Compound	Symmetry	System	Theory	Remark	Result	experiment
LuNiBC	P4/nmm, tetragonal	-	DFT (PBEsol)	-	N(E) within ~0.2 eV of E$_F$ 0.196 states/eV per atom	-
KCuP	P63/mmc	-	DFT (r2SCAN)	-	N(E) within ~0.2 eV of E$_F$ 0.620 states/eV per atom	-
MoVC	P3m1, trigonal	cell parameters taken from TaVC	DFT (PBEsol)	-	N(E) within ~0.2 eV of E$_F$ 0.518 states/eV per atom; mean carrier speed at the Fermi energy 4.353 10⁵ m/s; G$_{VRH}$ 128.3 GPa; E$_{Hill}$ 312.1 GPa; elastic stiffness coefficient c$_{11}$ 420.4 GPa; elastic stiffness coefficient c$_{12}$ 72.59 GPa	-
alpha-calcium metal	-	at 1.5 gigapascals	WC	doubtful: the average over energy may be far from the value at the Fermi level itself, and can even change the other way	N(E) within ~0.2 eV of E$_F$ 1.225 states/eV per atom	-
hexagonal palladium monotelluride	-	-	DFT (r2SCAN)	-	N(E) within ~0.2 eV of E$_F$ 0.471 states/eV per atom; mean carrier speed at the Fermi energy 5.934 10⁵ m/s	-
aluminium (Al)	Fm-3m, cubic	at 20 gigapascals	PBE+D4	-	N(E) within ~0.2 eV of E$_F$ 0.322 states/eV per atom; mean carrier speed at the Fermi energy 15.03 10⁵ m/s; Drude plasma energy ħω_p averaged over directions 12.46 eV; orientation-averaged ρλ product 5.245 10⁻¹⁶ Ω m²	Al (Fm-3m) at ambient pressure: plasma energy = 14.98 eV, product of resistivity and mean free path = 7.6 10⁻¹⁶ Ω m² (single crystal, by Fuchs' model, residual resistivity against thickness)
γ-molybdenum monocarbide	-	under uniaxial strain of -1.5% in the [11-20] direction	DFT (PBEsol)	-	N(E) within ~0.2 eV of E$_F$ 0.208 states/eV per atom; mean carrier speed at the Fermi energy 5.732 10⁵ m/s; Drude plasma energy ħω_p averaged over directions 4.281 eV; orientation-averaged ρλ product 16.28 10⁻¹⁶ Ω m²; E$_{strain}$ 4.276 meV/atom; uniaxial stress (tension positive) -8.852 GPa	-
columbium carbide (NbC)	Pm-3m, cubic	-	MS2	-	N(E) within ~0.2 eV of E$_F$ 0.976 states/eV per atom	-
RuIrSi$_2$	P4/mmm, tetragonal	-	DFT (PBEsol)	-	N(E) within ~0.2 eV of E$_F$ 0.663 states/eV per atom; mean carrier speed at the Fermi energy 3.464 10⁵ m/s	-
hexagonal diamond Sn	P63/mmc	-	DFT (PBE)	doubtful	N(E) within ~0.2 eV of E$_F$ 0.050 states/eV per atom	-
TaMoN	P3m1, trigonal	-	WC	-	N(E) within ~0.2 eV of E$_F$ 0.606 states/eV per atom; mean carrier speed at the Fermi energy 5.623 10⁵ m/s	-
B2 ScRu	Pm-3m, cubic	-	DFT (PBE)	-	N(E) within ~0.2 eV of E$_F$ 0.878 states/eV per atom; mean carrier speed at the Fermi energy 5.412 10⁵ m/s	-
MoAg$_2$	Immm, orthorhombic	-	DFT (PBEsol)	-	N(E) within ~0.2 eV of E$_F$ 1.005 states/eV per atom; mean carrier speed at the Fermi energy 3.016 10⁵ m/s; near-E$_F$ spin polarization 24.36 %; G$_{VRH}$ 39.54 GPa; E$_{Hill}$ 110.0 GPa; largest atomic spin magnetic moment 0.520 μB	-
ScC2	P6/mmm	on the lattice of ScB2	revPBE	-	N(E) within ~0.2 eV of E$_F$ 0.500 states/eV per atom; mean carrier speed at the Fermi energy 5.910 10⁵ m/s	-
ScAg$_2$	I4/mmm, tetragonal	cell parameters taken from ScCu$_2$	DFT (PBEsol)	-	N(E) within ~0.2 eV of E$_F$ 0.321 states/eV per atom; mean carrier speed at the Fermi energy 5.668 10⁵ m/s; Drude plasma energy ħω_p averaged over directions 4.756 eV; intraband plasma frequency ω$_p$ (E ∥ ab) 5.098 eV; ω$_p$ ∥ c 3.985 eV; orientation-averaged ρλ product 14.39 10⁻¹⁶ Ω m²	-
Hf$_2$ZrTaN$_4$	I-4m2, tetragonal	-	DFT (r2SCAN)	-	N(E) within ~0.2 eV of E$_F$ 0.348 states/eV per atom; G$_{VRH}$ 158.3 GPa; E$_{Hill}$ 402.4 GPa; elastic stiffness coefficient c$_{11}$ 637.6 GPa; elastic stiffness coefficient c$_{12}$ 121.3 GPa; elastic stiffness coefficient c$_{13}$ 120.3 GPa	-
NaCu$_2$	P6/mmm, hexagonal	-	LDA (VWN)	-	N(E) within ~0.2 eV of E$_F$ 0.271 states/eV per atom; mean carrier speed at the Fermi energy 10.08 10⁵ m/s	-
epsilon-TiH2	I4/mmm	-	DFT (PBE)	-	N(E) within ~0.2 eV of E$_F$ 0.403 states/eV per atom; mean carrier speed at the Fermi energy 2.400 10⁵ m/s; Drude plasma energy ħω_p averaged over directions 3.098 eV; intraband plasma frequency ω$_p$ (E ∥ ab) 3.018 eV; ω$_p$ ∥ c 3.253 eV; orientation-averaged ρλ product 15.18 10⁻¹⁶ Ω m²	-
Re$_3$Os	Pm-3n, cubic	-	WC	-	N(E) within ~0.2 eV of E$_F$ 0.801 states/eV per atom	-
ZrPt$_2$Si$_2$	I4/mmm, tetragonal	-	DFT (r2SCAN)	-	N(E) within ~0.2 eV of E$_F$ 0.622 states/eV per atom	-
Mo2AsB	P-6m2	on the lattice of Mo2AsP	PBEsol+SOC	-	N(E) within ~0.2 eV of E$_F$ 0.472 states/eV per atom; mean carrier speed at the Fermi energy 3.896 10⁵ m/s	-
GaIn$_2$	Fm-3m, cubic	-	DFT (PBEsol)	-	N(E) within ~0.2 eV of E$_F$ 0.518 states/eV per atom; Drude plasma energy ħω_p averaged over directions 8.606 eV; orientation-averaged ρλ product 8.303 10⁻¹⁶ Ω m²	-
nickel disilicide (NiSi$_2$)	Fm-3m, cubic	under uniaxial strain of -1.5% in the [001] direction	DFT (r2SCAN)	-	N(E) within ~0.2 eV of E$_F$ 0.270 states/eV per atom; mean carrier speed at the Fermi energy 6.597 10⁵ m/s; Drude plasma energy ħω_p averaged over directions 5.315 eV; intraband plasma frequency ω$_p$ (E ∥ ab) 5.393 eV; ω$_p$ ∥ c 5.155 eV; orientation-averaged ρλ product 14.05 10⁻¹⁶ Ω m²	unstrained NiSi2 (Fm-3m): plasma energy = 4.6 eV (Drude fit to optical constants); unstrained NiSi2 (Fm-3m): plasma energy = 4.6 eV
anti-NiAs-type niobium(III) nitride	-	ε$_{biax}$ = -1% in the (0001) plane	DFT (PBEsol)	-	N(E) within ~0.2 eV of E$_F$ 0.191 states/eV per atom; mean carrier speed at the Fermi energy 4.658 10⁵ m/s; Drude plasma energy ħω_p averaged over directions 3.380 eV; intraband plasma frequency ω$_p$ (E ∥ ab) 3.161 eV; ω$_p$ ∥ c 3.780 eV; orientation-averaged ρλ product 21.67 10⁻¹⁶ Ω m²	NbN (Fm-3m): plasma energy = 7.17 eV (film, 295 K, Drude-Lorentz fit to published optical spectra), plasma energy = 10.6 eV (film, ellipsometry)